rock salt LaSe (Fm-3m) was studied in r2SCAN, where its formation energy equals -2.3 eV per atom. Measurements on it find a formation enthalpy of -405 kJ/mol (cubic, 298 K). HfWC (P3m1) was studied in r2SCAN, where its bulk modulus equals 249 GPa. AlB2-type ScB2 (at p = 15 GPa) was studied in r2SCAN, where its density of states within about 0.2 eV of the Fermi level equals 0.268 states/eV per atom and its mean Fermi velocity equals 6.512 10⁵ m/s. hexagonal InGaO3 (P63/mmc) (+1.6% strain applied along the [0001] axis) was studied in PBEsol, where its volume equals 12 Å³ per atom. When unstrained InGaO3 (P63/mmc) is measured, the volume is 11.42 Å³/atom (diffraction). Within revTPSS, δ-NbN is found to have a density of states within about 0.2 eV of the Fermi level of 0.434 states/eV per atom and a mean Fermi velocity of 8.892 10⁵ m/s. antiperovskite Sr3NSb (+1.6% biaxial strain parallel to (111)) was studied in PBEsol on HSE06 bands + SOC, where its electron mobility at 300 K (mean over directions) equals 126.9 cm²/(V s), its electron mobility at 300 K (in the strained plane, on average) equals 126.4 cm²/(V s), its electron mobility at 300 K (normal to the strained plane) equals 128.0 cm²/(V s), its hole mobility at 300 K (mean over directions) equals 138.1 cm²/(V s), its hole mobility at 300 K (in the strained plane, on average) equals 123.2 cm²/(V s) and its hole mobility at 300 K (normal to the strained plane) equals 168.0 cm²/(V s). Within LDA, GaAlAs2 (R-3m) is found to have a volume of 18 Å³ per atom. ordered Sc0.5In0.5N (P3m1) (-3% biaxial strain parallel to (0001)) was studied in MS2, where its theoretical smallest direct gap equals 1.506 eV. Within LDA, hcp Y (P63/mmc) is found to have a volume of 30 Å³ per atom. In the lab, it shows a volume of 33.18 Å³/atom (diffraction). Within PBEsol, W2IrCu (Pmm2) is found to have a bulk modulus of 308 GPa. Within SevenNet-l3i5 (machine-learned potential), Ti2AlC MAX phase (P63/mmc) (-1.5% biaxial strain parallel to (0001)) is found to have a volume of 14 Å³ per atom. Within r2SCAN, YNi2B2C (I4/mmm) (-2% biaxial strain in the (001) plane) is found to have a resistivity times mean free path, ρλ (along c) of 9.094 10⁻¹⁶ Ω m², an energy relative to the unstrained cell of 8.928 meV/atom and a mean in-plane stress, positive in tension of -7.365 GPa. hcp Ru (P63/mmc) (at 3 GPa) was studied in GFN1-xTB (tight binding), where its lowest optical phonon at the zone centre (negative if imaginary) equals 162.2 cm⁻¹. Within PBEsol, TaW2 (I4/mmm) is found to have a density of 18.71 g/cm³, a mean distance to the nearest neighbour of 2.743 Å, a lattice constant a of 3.184 Å, a lattice constant c of 9.604 Å and a mean distance from the Ta site to its 8 nearest neighbours of 2.782 Å. cristobalite-type BAsO4 was studied in r2SCAN+rVV10, where its elastic constant C33 equals 123.2 GPa, its elastic constant C44 equals 57.08 GPa, its Poisson's ratio (Hill average) equals 0.196, its longitudinal speed of sound in a polycrystal equals 5.700 km/s, its transverse speed of sound in a polycrystal equals 3.504 km/s and its elastic Debye temperature equals 514.0 K. Within HSE06@PBE, rock-salt NaF (Fm-3m) is found to have a theoretical band gap of 8.4 eV. In experiments on NaF (Fm-3m), the band gap is 11.5 eV (approximate). LuTiN2 (P4/mmm) was studied in PBEsol, where its density equals 9.349 g/cm³, its mean distance to the nearest neighbour equals 2.223 Å, its mean distance from Lu to its 6 nearest neighbours equals 2.233 Å and its mean distance from Ti to its 6 nearest neighbours equals 2.233 Å. LiNbO2 (P63/mmc) (-1.5% biaxial strain in the (0001) plane) was studied in PBEsol, where its volume equals 9 Å³ per atom. Measurements on unstrained LiNbO2 (P63/mmc) find a volume of 9.66 Å³/atom (diffraction). rock salt BaS (Fm-3m) (+0.75% biaxial strain parallel to (111)) was studied in PBE0, where its theoretical band gap equals 3.9 eV. When unstrained BaS (rock salt, Fm-3m) is measured, the band gap is 3.8 eV. AgPb3 (Pm-3m) was studied in PBEsol, where its transverse speed of sound in a polycrystal equals 1.004 km/s and its elastic Debye temperature equals 113.5 K. Within r2SCAN, Ti2VCN2 (I4mm) is found to have a density of states within about 0.2 eV of the Fermi level of 0.437 states/eV per atom, a Drude plasma energy (mean over directions) of 5.600 eV, a Drude plasma energy (in the basal plane) of 6.414 eV, a Drude plasma energy (along c) of 3.435 eV, a resistivity times mean free path, ρλ (mean over directions) of 8.043 10⁻¹⁶ Ω m² and a resistivity times mean free path, ρλ (in the basal plane) of 6.333 10⁻¹⁶ Ω m². rock-salt YSe (Fm-3m) was studied in PBEsol, where its density of states within about 0.2 eV of the Fermi level equals 0.490 states/eV per atom, its mean Fermi velocity equals 8.542 10⁵ m/s, its Drude plasma energy (mean over directions) equals 6.529 eV and its resistivity times mean free path, ρλ (mean over directions) equals 10.45 10⁻¹⁶ Ω m². Within LDA, rock-salt CaO (Fm-3m) is found to have a Poisson's ratio (Hill average) of 0.225, a longitudinal speed of sound in a polycrystal of 8.293 km/s, a transverse speed of sound in a polycrystal of 4.940 km/s and an elastic Debye temperature of 691.2 K. Experimentally, it has a Poisson's ratio of 0.21 (isotropic average of measured elastic constants), a longitudinal speed of sound of 8.12 km/s (298 K), a transverse speed of sound of 4.928 km/s (rock salt, 298 K, Hill average of single-crystal constants, pulse ultrasonics) and a Debye temperature of 670 K (298 K, from elastic constants). Within PET-OMAD-S (machine-learned potential), YAl2 (Fd-3m) is found to have a bulk modulus of 74 GPa. Experimentally, it has a bulk modulus of 80 GPa. Within LDA, LaYRu6B4 (P6/mmm) is found to have a theoretical band gap of 0.0 eV. rock-salt HfC (Fm-3m) was studied in r2SCAN, where its density of states within about 0.2 eV of the Fermi level equals 0.121 states/eV per atom, its Drude plasma energy (mean over directions) equals 3.670 eV and its resistivity times mean free path, ρλ (mean over directions) equals 27.97 10⁻¹⁶ Ω m². HfPdPb (F-43m) was studied in LDA, where its volume equals 21 Å³ per atom. zinc blende BAs (-1.5% biaxial strain parallel to (001)) was studied in PBEsol, where its hole mass (harmonic mean over directions) equals 0.228 m_e, its energy relative to the unstrained cell equals 6.230 meV/atom and its mean in-plane stress, positive in tension equals -4.940 GPa. Within PBEsol, TaWNb2 (Fm-3m) is found to have a lowest optical phonon at the zone centre (negative if imaginary) of 146.4 cm⁻¹, an electron-phonon coupling constant λ of 0.633 and an electrons' mean free path at 300 K of 5.953 nm. Within PBEsol, ScLiS2 (P3m1) is found to have a lowest optical phonon at the zone centre (negative if imaginary) of 164.7 cm⁻¹. zinc-blende MgSe (F-43m) was studied in PET-OMAD-S (machine-learned potential), where its Poisson's ratio (Hill average) equals 0.385, its longitudinal speed of sound in a polycrystal equals 4.242 km/s, its transverse speed of sound in a polycrystal equals 1.838 km/s and its elastic Debye temperature equals 208.2 K. cubic TiH2 was studied in PBE, where its density of states within about 0.4 eV of the Fermi level equals 0.461 states/eV per atom.